First-principles data

formula; space group; system; functional; calculated lowest direct band-gap energy E_dir [eV]; observed
MoSSe; #187; +6.75% [11-20]/[1-100] shear strain; GFN1-xTB (tight binding); 0.552; -
InAlP2; P-4m2; -1% biaxial strain in the (001) plane; rVV10; 1.329; In0.5Al0.5P (zincblende random alloy, F-43m): smallest direct gap 2.6 eV (film, low-temperature optical absorption)
LiGaS2; P-3m1; +3% biaxial strain in the (0001) plane; PBE; 2.022; unstrained LiGaS2 (Pna21): band gap 4.15 eV
ordered Mg0.5Cd0.5S0.25Se0.25Te0.5; #25; -1% (001) biaxial strain; rSCAN; 1.547; -